r²SCAN run on BiInO4 (P-421m, no. 113) finished: formation energy from the elements = -1.30 eV per atom
r²SCAN run on Ti3Os5Ge2 (I4/m, no. 87) finished: formation energy from the elements = -0.52 eV per atom
r²SCAN run on Pt2Au3 (R-3m, no. 166) finished: formation energy from the elements = 0.03 eV per atom
GGA-PBEsol run on BaAg (Cmcm, no. 63) finished: formation energy from the elements = -0.24 eV per atom
r²SCAN run on SrLa2W2ReN9 (P-1, no. 2) finished: formation energy from the elements = -0.98 eV per atom
r2SCAN+rVV10 run on CsKC4Bi3Se (Pm) finished: formation energy from the elements = -0.25 eV per atom
r²SCAN run on MoReN (P63mc, no. 186) finished: formation energy from the elements = -0.28 eV per atom
HSE run on lithium iron(III) oxide (P63mc, no. 186) finished: formation energy from the elements = -1.88 eV per atom [expt.: LiFeO2 (alloy, Fm-3m): formation enthalpy -750.7 kJ/mol (solution calorimetry)]
r²SCAN run on Bi14RuO24 (I-4, no. 82) finished: formation energy from the elements = -1.25 eV per atom
r2SCAN+U run on K3WO5 (Pnma, no. 62) finished: formation energy from the elements = -2.02 eV per atom
r²SCAN run on Co2Ni3Be4Si2 (Immm, no. 71) finished: formation energy from the elements = -0.40 eV per atom
r²SCAN run on In2VO4(AsO4) (Amm2, no. 38) finished: formation energy from the elements = -1.94 eV per atom
r2SCAN+rVV10 run on RaNbO3 (Cmcm, no. 63), NSP calculation finished: formation energy from the elements = -3.05 eV per atom
r²SCAN run on Pb5Zr12N8 (P-6m2, no. 187) finished: formation energy from the elements = -1.30 eV per atom
r2SCAN+rVV10 run on Mg2Al2S5 (P-3m1) finished: formation energy from the elements = -1.45 eV per atom
HSE run on Ba7Cu8HgSi16O48 (C2) finished: formation energy from the elements = -2.50 eV per atom
HSE06+D3 run on TlBi5B10O24 (P21, no. 4) finished: formation energy from the elements = -2.02 eV per atom
r2SCAN+rVV10 run on LiSr3AlAs2Se2 (P2/m, no. 10) finished: formation energy from the elements = -1.64 eV per atom
r2SCAN+rVV10 run on Ni3CrO4(SeO4)2 (P-1, no. 2) finished: formation energy from the elements = -1.19 eV per atom
r²SCAN run on Y2AlCr2F15 (R-3) finished: formation energy from the elements = -3.77 eV per atom
r²SCAN run on Zr6CuAu2 (Fmmm) finished: formation energy from the elements = -0.34 eV per atom
r2SCAN+rVV10 run on Pt4Ga3I (P4/mmm, no. 123) finished: formation energy from the elements = -0.30 eV per atom
r2SCAN+rVV10 run on Pb2Ti3O8 (C2/m, no. 12) finished: formation energy from the elements = -2.74 eV per atom
r2SCAN+rVV10 run on KBa2As (Cmcm, no. 63) finished: formation energy from the elements = -0.69 eV per atom
r²SCAN run on SnGe2 (Cmcm, no. 63) finished: formation energy from the elements = 0.05 eV per atom
r2SCAN+rVV10 run on carbon dioxide (I-42d, no. 122) finished: formation energy from the elements = -1.02 eV per atom
r2SCAN+rVV10 run on LiGe10MoTe8Se4 (P3m1, no. 156) finished: formation energy from the elements = -0.14 eV per atom
r²SCAN run on Er3Zn4Si4 (C2/m, no. 12) finished: formation energy from the elements = -0.53 eV per atom
HSE run on Tm2TiO5 (C2/c) finished: formation energy from the elements = -3.57 eV per atom
HSE run on barium orthovanadate (R-3m, no. 166) finished: formation energy from the elements = -2.98 eV per atom
r²SCAN run on La4Pt6O19 (Pn-3, no. 201) finished: formation energy from the elements = -1.66 eV per atom
r2SCAN+rVV10 run on PbZn(BO3)2 (R-3, no. 148) finished: formation energy from the elements = -1.98 eV per atom